Computed values

| Formula | Space group | Case | Theory | Remark | Result | measured |
|---|---|---|---|---|---|---|
| ordered GaTe₀.₅Se₀.₅ | - | 2D sheet, +4.5% uniaxial strain along a shortest lattice vector | DFT-r2SCAN | - | computed VBM–CBM gap 1.53 eV | - |
| rutile-type zinc difluoride | - | +0.8% biaxial strain in the (001) plane | PBE0@PBE | - | computed VBM–CBM gap 6.81 eV | unstrained ZnF2 (P42/mnm): band gap = 7.0 eV |
| Al₂InPAs₂ | I4̄m2 | at 2 GPa | PBE+D3 | - | atomic volume 23.3 Å³ per atom | - |
| ordered W₀.₅Mo₀.₅O₃ | P4/nmm | -1% biaxial strain in the (001) plane | SevenNet-l3i5 (machine-learned potential) | - | strain energy per atom 3.381 meV atom⁻¹; mean biaxial stress (tension positive) -3.648 GPa | - |
| AlInO₃ | R3c | - | DFT-PBEsol | - | computed VBM–CBM gap 2.43 eV | - |
| MgMnSe2 | P-4m2 | - | PBE+U | - | largest local magnetic moment (spin contribution) 4.526 Bohr magnetons | - |
| NiSi (nickel monosilicide) | Pmmn | - | PET-OMat-S (machine-learned potential) | without LO-TO splitting | ω_max(Γ) 412 cm-1 | NiSi (Pnma): highest zone-centre phonon = 398 cm⁻¹ (film, Raman scattering at room temperature) |
| WS₂ (tungsten disulphide) | - | 2D sheet, +1.5% biaxial strain in its plane | DFT-PBE | - | strain energy per atom 7.257 meV atom⁻¹; average in-plane stress (tensile positive) 2.569 N/m | - |
| CrNa₂Ge₃O₉ | P1 | - | PBE+U | - | unit-cell parameter a 6.428 Å; cell length b 6.629 Å; c lattice constant 10.32 Å | - |
| YIn₃Sc₄N₈ | Pm | -1.6% biaxial strain in the (001) plane | DFT-r2SCAN | - | unit-cell parameter a 5.583 Å; cell length b 3.226 Å; c lattice constant 10.85 Å; density ρ 6.252 g/cm³; average nearest-neighbor distance 2.262 Å; minimum first-shell distance around In 2.265 Å | - |
| CuCrO₂ (cuprous chromite) | R3̄m | - | DFT-PBEsol | not the ground state | largest local magnetic moment (spin contribution) 2.817 Bohr magnetons | ordered moment = 2.8 μB (single crystal, for Cr, 5 K, neutron diffraction) |
| ordered In₀.₅Ga₀.₅Se | - | 2D sheet | DFT-PBE | - | lowest ω_opt(Γ) (< 0 if imaginary) 44.48 cm-1 | - |
| AlGaIn₄P₆ | Cm | +3.38% shear strain between [001] and [010] | HSE06@PBE | - | computed minimum direct band gap 1.707 eV | - |
| NbTaSe₅ | Cm | - | DFT-PBEsol | - | density ρ 5.613 g/cm³; average nearest-neighbor distance 2.405 Å; unit-cell parameter a 15.17 Å; cell length b 4.997 Å; c lattice constant 5.219 Å; conventional unit-cell parameter β 90.36 deg | - |
| Mg2RuO4 | Cmce | - | SevenNet-0 (machine-learned potential) | - | formation energy per atom -1.71 eV atom⁻¹ | - |
| kesterite ZnCu₂GeTe₄ | - | -0.8% biaxial strain in the (001) plane | DFT (LDA) | - | atomic volume 26.1 Å³ per atom | - |
| InSbS₄ | Cmmm | - | DFT-r2SCAN | - | atomic volume 23.8 Å³ per atom | - |
| PbSi5N8 | Pm | - | PET-OMAD-S+D3(BJ) (machine-learned potential) | - | lowest ω_opt(Γ) (< 0 if imaginary) 67.83 cm-1 | - |
| Fe | Fm-3m | - | SevenNet-l3i5 (machine-learned potential) | - | atomic volume 10.7 Å³ per atom | Fe (Im-3m): volume = 11.73 Å³/atom (diffraction) |
| NbP (niobium phosphide) | I4₁md | +0.5% biaxial strain in the (100) plane | DFT-PBEsol | - | c lattice constant 11.34 Å; density ρ 6.583 g/cm³; average nearest-neighbor distance 2.522 Å; minimum first-shell distance around Nb 2.520 Å; distance from niobium to the furthest atom in its first coordination sphere 2.527 Å; out-of-plane strain ε⊥ for the (100) orientation -0.424 % | unstrained NbP (tetragonal, I41md): density = 6.5 g/cm³ (298 K); unstrained NbP (β, NbAs type, I41md): a = 3.334, c = 11.378 Å |
| InGa4P5 | Imm2 | +1.5% uniaxial strain along [100] | PBE0@PBE | - | computed VBM–CBM gap 2.56 eV | - |
| ZrGe2WO8 | Cmm2 | - | MACE-MPA-0 (machine-learned potential) | - | bulk modulus 180 GPa | - |
| CuNiPtMo₉ | P4mm | - | DFT-r2SCAN | doubtful: it includes the strain energy of another functional's geometry | formation energy per atom 0.10 eV atom⁻¹ | - |
| wurtzite silicon carbide | - | -1.5% biaxial strain in the (0001) plane | non-SCC DFTB (tight binding) | - | lowest ω_opt(Γ) (< 0 if imaginary) 277.6 cm-1 | - |